DFT results

PdPtH$_6$ (space group R$\bar{3}$, rhombohedral), +1.6% biaxial strain in the (10-10) plane by PBEsol => mean atomic volume 8.2 Å^3/atom
In$_5$As$_4$Sb (space group R3m, rhombohedral) by PET-OMAD-S (machine-learned potential) => mean atomic volume 29.5 Å^3/atom
L21 MnCo$_2$Al, +1.6% biaxial strain in the (001) plane by MACE-MPA-0 (machine-learned potential) => mean atomic volume 11.9 Å^3/atom
PbGe$_5$ (space group Imm2, orthorhombic) by LDA => mean atomic volume 24.1 Å^3/atom
AgCuZn$_2$ (space group I$\bar{4}$m2, tetragonal) by LDA => mean atomic volume 13.4 Å^3/atom
TiWNbC$_3$ (space group P3m1, trigonal) by WC => mean atomic volume 10.5 Å^3/atom
Ga4Te3Se (space group P3m1), at 1.5 GPa by rVV10 => mean atomic volume 28.8 Å^3/atom
Pb$_3$Sn$_2$SeTe$_4$ (space group I4mm, tetragonal) by r2SCAN => mean atomic volume 33.1 Å^3/atom
Sc$_4$Ir$_2$Pt (space group R$\bar{3}$m, rhombohedral) by r2SCAN => mean atomic volume 18.8 Å^3/atom
rocksalt baria by PBEsol => mean atomic volume 20.9 Å^3/atom
Cs$_2$KYCl$_6$ (space group Fm$\bar{3}$m, cubic) by optB88-vdW => mean atomic volume 34.1 Å^3/atom
NaGeAs (space group R3m) by r2SCAN => mean atomic volume 23.4 Å^3/atom
Cs$_4$Cu$_3$Ag (space group Pmm2, orthorhombic) by r2SCAN+D3(BJ)-ATM => mean atomic volume 38.5 Å^3/atom
GeAs2 (space group Pa-3) by r2SCAN => mean atomic volume 20.7 Å^3/atom
pyrite-type SiO2 (space group Pa-3) by MACE-MPA-0 (machine-learned potential) => mean atomic volume 7.5 Å^3/atom; vs experimental value: SiO2 (P3221): volume 12.56 Å³/atom (298 K, diffraction)
sodium indate (space group R$\bar{3}$m, rhombohedral) by r2SCAN+D4 => mean atomic volume 12.3 Å^3/atom
Rb3LuBr4Cl2 (space group P-1) by r2SCAN => mean atomic volume 37.7 Å^3/atom
Co$_2$AsPO$_8$ (space group P$\bar{1}$, triclinic) by vdW-DF3-opt1 => mean atomic volume 10.0 Å^3/atom
TaAu3 (space group P4/mmm) by LDA => mean atomic volume 16.5 Å^3/atom
HfNbAl$_4$ (space group F$\bar{4}$3m, cubic) by OFR2 => mean atomic volume 16.2 Å^3/atom
TaCo$_3$ (space group Fmmm, orthorhombic) by EAM (force field) => mean atomic volume 12.3 Å^3/atom; vs experimental value: TaCo3 (Pm-3m): volume 12.36 Å³/atom (diffraction)
Al4GeO8 (space group C2/m), -2% uniaxial strain along [100] by r2SCAN => mean atomic volume 9.8 Å^3/atom
MgCu4In (space group F-43m) by WC => mean atomic volume 14.1 Å^3/atom
GeTiO$_4$ (space group Cc, monoclinic), -1% biaxial strain in the (100) plane by r2SCAN+D3(BJ)-ATM+SOC => mean atomic volume 18.6 Å^3/atom